C₃Hf₄Pb₂ in R3̄m by r²SCAN -> calculated density 12.53 g/cc, E_hull (compound itself excluded from the hull) 20 meV per atom, cohesive energy 6.80 eV atom⁻¹, N(E_F) 0.23 per eV per atom
Zn3(BO3)2 in Pnnm by a hybrid's calculation of manganese's light (HSE06 ΔSCF on r²SCAN+U's structure, scaled to measurement) -> photon energy of Mn(II) emission 1.81 eV